Experimentally, HgGa2S4 (I-4) has a band gap of 2.84 eV (single crystal, photoelectric measurements).
Q: What does HSE give for defect chalcopyrite mercury thiogallate?
A: The theoretical E_g is 2.66 eV.

Q: What does r²SCAN give for Ti₈C₃ON₄ (R-3m)?
A: The theoretical E_g is 0.00 eV.

Experimentally, PbAg2GeS4 (Ama2) has a band gap of 1.82 eV (absorption onset).
Q: What does HSE give for PbAg₂GeS₄ (Ama2)?
A: The theoretical E_g is 2.31 eV.

Q: What does HSE give for UAcN₃ (Pm-3m)?
A: The theoretical E_g is 2.11 eV.

Task: estimate the HSE result for C₂₁H₁₆O (P-1).
Answer: theoretical E_g 3.43 eV

Q: What does HSE give for RhRaF₆ (R-3m)?
A: The theoretical E_g is 2.23 eV.

Q: What does HSE give for Ni₄CdCs₅F₁₅ (P6₃/mmc)?
A: The theoretical E_g is 5.96 eV.

Q: What does HSE give for ZrAgNaTe₃ (P2₁/m)?
A: The theoretical E_g is 0.51 eV.

Task: estimate the HSE result for HgPbP14 (Pnma).
Answer: theoretical E_g 2.04 eV

Q: What does HSE give for C₆H₅NO₇PbS (P-1)?
A: The theoretical E_g is 2.89 eV.

Task: estimate the HSE result for DySrIO₆ (P-31c) (remark: 4f levels left out).
Answer: theoretical E_g 4.53 eV

Task: estimate the HSE result for AlC₃NH₈Cl₂ (P-1).
Answer: theoretical E_g 7.00 eV

Task: estimate the HSE result for PuNa₅O₅ (C2/m).
Answer: theoretical E_g 3.16 eV

Q: What does HSE give for AlFeMg₃₀O₃₂ (P4/mmm)?
A: The theoretical E_g is 1.64 eV.

Q: What does r²SCAN+rVV10 give for C₁₄H₈CuF₄O₅ (P-1)?
A: The theoretical E_g is 1.65 eV.

Task: estimate the r²SCAN result for ScCe₂Na₃S₆ (C2/m).
Answer: theoretical E_g 0.58 eV

Task: estimate the HSE result for FeRh4Zn2Sn (P4/mmm).
Answer: theoretical E_g 0.00 eV

Q: What does HSE give for BiAg₂Rb₄Sb (Amm2)?
A: The theoretical E_g is 1.60 eV.

Q: What does r²SCAN give for V₆CP₂ (C2/m)?
A: The theoretical E_g is 0.00 eV.

Q: What does r²SCAN give for AlGa₂Ca (Pnma)?
A: The theoretical E_g is 0.00 eV.

Q: What does HSE give for FeYF₅ (C2/c)?
A: The theoretical E_g is 4.35 eV.

Q: What does HSE give for HfPd₂Ge (Cmcm)?
A: The theoretical E_g is 0.00 eV.

Task: estimate the r²SCAN result for Ba12Rh2Ag5 (C2/m).
Answer: theoretical E_g 0.00 eV

Q: What does r²SCAN give for Al₂Zn₃Sr (P6/mmm)?
A: The theoretical E_g is 0.00 eV.